C$_{23}$H$_{11}$F$_5$O$_2$S$_2$ (#2) (at 1 GPa) was studied in sX-LDA, where its calculated energy band gap equals 1.74 eV. AgSc$_2$AsSe$_2$ (#119) (on the lattice of AgIn2AsSe2) was studied in PET-OMat-S (machine-learned potential), where its C$_{44}$ equals 9.70 GPa, its isotropic Poisson ratio (VRH) equals 0.410, its longitudinal wave velocity of the polycrystalline aggregate equals 3.628 km s⁻¹, its shear sound speed (polycrystalline) equals 1.414 km s⁻¹ and its θ$_D$^el equals 154.9 K. SrCuF$_4$ (#63) was studied in PET-OMat-S (machine-learned potential), where its cell volume per atom equals 14.5 Å³ per atom. Experimentally, SrCuF4 (I4/mcm) has a volume of 14.16 Å³/atom (diffraction). rock salt yttrium nitride (#225) (+1.6% biaxial strain in the (110) plane, other dimensions held) was studied in hybrid DFT (HSE06), where its nearest-neighbor distance averaged over all atoms equals 2.458 angstrom, its shortest bond length from Y to its first coordination sphere equals 2.458 angstrom and its largest Y–ligand distance in the first coordination shell equals 2.478 angstrom. Within PET-MAD-S 1.6 (machine-learned potential), TaW$_2$Re$_4$ (#107) is found to have a C$_{44}$ of 115.9 GPa, an isotropic Poisson ratio (VRH) of 0.336, a longitudinal wave velocity of the polycrystalline aggregate of 4.253 km s⁻¹, a shear sound speed (polycrystalline) of 2.112 km s⁻¹ and a θ$_D$^el of 283.4 K. AlGaPSb (#6) was studied in hybrid DFT (HSE06) (remark: doubtful: it includes the strain energy of another functional's geometry), where its E$_f$ equals -0.36 eV/atom. C$_{14}$H$_8$ClNO$_2$ (#19) (at 3 GPa) was studied in rVV10 (remark: without LO-TO splitting), where its highest-frequency Γ mode without LO–TO splitting equals 3171 cm-1. Within hybrid DFT (HSE06), InGaO$_3$ (#169) (-1% uniaxial strain along [0001]) is found to have a unit cell dimension a of 6.063 angstrom, a unit-cell edge length c of 15.06 angstrom, a ρ$_{calc}$ of 4.832 g/cm3, a nearest-neighbor distance averaged over all atoms of 1.880 angstrom, a shortest bond length from O to its first coordination sphere of 1.819 angstrom and a largest O–ligand distance in the first coordination shell of 1.892 angstrom. Within r2SCAN+rVV10, TiCoRhSi (#65) (+2% biaxial strain in the (001) plane, other dimensions held) is found to have a mean density of states in a window of roughly ±0.4 eV centred on E$_F$ of 0.600 states/eV per atom. Within MS-PBEl, LaAuAl (P-6m2) is found to have an E$_f$ of -0.78 eV/atom. dimagnesium carbide (Mg$_2$C) (#225) (-0.75% biaxial strain in the (001) plane) was studied in optB88-vdW, where its calculated energy band gap equals 0.82 eV. Within DFT (r2SCAN), Mn3Pt4Ni4 (Immm) (remark: not the ground state) is found to have a net magnetic moment μ of 1.37 μB/atom.